* orthorhombic SnSe (Pnma), 2D sheet, 1 monolayer: HSE06@PBE (remark: doubtful: differences from other cells or methods may come from unequal k-meshes, smearings or other settings) IP 4.52 eV; vs measured: SnSe (orthorhombic (GeS-type, Pnma)): ionisation energy 4.92 eV ((100) face, XPS secondary cut-off)
* Cd2AlIn3O8 (R-3m): GGA-PBE formation energy per atom -1.67 eV per atom
* MgSiO3 (C2/m): rigid-ion Morse (force field) volume per atom 10.2 Å³ per atom; vs measured: MgSiO3 (Pbca): volume 10.40 Å³/atom (diffraction)
* H4Pb2CuO4Br2 (P4mm): GGA-PBEsol highest spin moment of any atom 0.607 μB
* CrSi (P213), (001) surface, 4.5 Å film: GGA-PBE (remark: doubtful: it includes the strain energy of another functional's geometry) surface energy σ 1.97 J m-2
* AlBN2, 2D sheet: LAK IP 5.54 eV
* Ta2W (P4/mmm), neutral W vacancy, 24-atom cell, W-rich: MACE-MPA-0 (machine-learned potential) defect formation enthalpy ΔHf 2.95 eV
* Mo3B (Cmcm), C-for-B substitution, 1/6 substitution: optB88-vdW DOS within ~0.4 eV of EF 0.671 states/eV per atom
* Sb4SSe2Te3 (Cm), 2D sheet, 1 monolayer: PBE+D3(BJ) cleavage energy Ecl 0.44 J m-2
* Hg4SnGeSe8 (C2), neutral Ge-on-Se antisite defect (site 1 of 4), 28 atoms per supercell, pure elements as reference: PET-OMat-S (machine-learned potential) defect formation enthalpy ΔHf 1.16 eV
* ordered Ga0.8Al0.2N (Imm2): GGA-PBE calculated band gap 1.94 eV; vs measured: Ga0.8Al0.2N (alloy, wurtzite, P63mc): band gap 3.88 eV (film, 295 K, optical transmission)
* L12 FePd3 (Pm-3m), Mn-for-Fe substitution, 12.5% Mn-doped: GGA-PBE a 3.891 Å, average bond length at the dopant site (12 nearest neighbors) 2.769 Å, relative change in volume per atom 0.205 %
* ZnHgTi2O4Cl4, 2D sheet: LDA (remark: doubtful: it includes the strain energy of another functional's geometry) mixing energy relative to isostructural ZnTiO2Cl2 and HgTiO2Cl2 sheets 3.183 meV atom⁻¹
* SnGeCSi9 (Cm), Co-for-Si substitution (site 6 of 9), 11.1% Co-doped: GGA-PBE DOS within ~0.4 eV of EF 0.331 states/eV per atom
* InGaAsSb (Pmm2), neutral Sb-on-In antisite, 32-atom cell: GGA-PBEsol (remark: doubtful) total spin magnetic moment of the cell 0.248 μB, highest spin moment of any atom 0.030 μB
* CdI2-type PtSe2, neutral Pt vacancy defect, 27-atom supercell at -1.5% (0001) epitaxial strain: GFN1-xTB (tight binding) DOS within ~0.4 eV of EF 0.438 states/eV per atom
* ordered Hf0.5Ti0.5N (Pmmn): PET-OMAD-S (machine-learned potential) lowest zone-centre optic mode frequency (negative when imaginary) 131.1 1/cm
* hcp Co (0001) surface, slab thickness = 17.8 Å: GGA-PBE net magnetization 1.68 Bohr magnetons per atom
* B3Sb2As (100) surface (Imm2), slab thickness = 7.2 Å: GGA-PBEsol IP 4.96 eV
* Ta2PdSe6 (C2/m): vdW-DF-cx DOS within ~0.2 eV of EF 0.145 states/eV per atom
* monoclinic GaAlO3 (100) surface (C2/m), slab thickness = 5.8 Å: HSE06@PBE calculated band gap 4.90 eV; vs measured: GaAlO3 (alloy, R-3c): band gap 6.45 eV (film, XPS energy-loss onset)
* orthorhombic SiS2 (Ibam): PBE+D3(BJ) density ρ 2.143 g/cm³, mean distance to the closest neighbouring atom 2.142 Å, a 5.407 Å, b-axis length 9.562 Å, c 5.527 Å, average bond length from S to its 2 closest atoms 2.142 Å; vs measured: density 2.02 g/cm³ (orthorhombic), a = 5.564 Å (structure determination, on the paper's own axes)
* ScGaO3 (Cm), Hg-for-Sc substitution (6-fold site), 1/6 substitution: r2SCAN+D3(BJ)-ATM total spin magnetic moment of the cell 1 μB, highest spin moment of any atom 0.192 μB
* InBP2 (11-20) surface (P3m1), slab thickness = 3.6 Å: GGA-PBE calculated band gap 0.87 eV
* A15 Nb3Ga (Pm-3n), neutral Ga-on-Nb antisite, 32-atom cell, Nb-rich: r²SCAN defect formation enthalpy ΔHf 0.58 eV
* NbVB4 (Immm): GGA-PBEsol volume per atom 8.5 Å³ per atom
* Zr2CS MAX phase, P-for-C substitution, 1/8 substitution: GGA-PBE DOS within ~0.4 eV of EF 0.260 states/eV per atom
* WSeTe, As-for-Te substitution in a sheet, 1/12 substitution: GGA-PBE (remark: doubtful) work function φ 4.72 eV
* FePtNi2 (Pmmm): GGA-PBE DOS within ~0.2 eV of EF 1.018 states/eV per atom, average Fermi velocity 2.777 10⁵ m/s, near-EF spin polarization -53.14 %, highest spin moment of any atom 2.807 μB
* CuInF4 (C2/m), Ti-for-In substitution, 1/5 substitution: MACE-MPA-0 (machine-learned potential) substitution energy -3.34 eV
* ordered Mg0.6Zn0.4S (I4/mmm), neutral S vacancy defect (next to 4 Mg and 2 Zn), 50 atoms per supercell, pure elements as reference: GGA-PBE (remark: doubtful: it includes the strain energy of another functional's geometry) defect formation enthalpy ΔHf 3.13 eV
* TaNbN2 (Pc): GGA-PBE volume per atom 10.9 Å³ per atom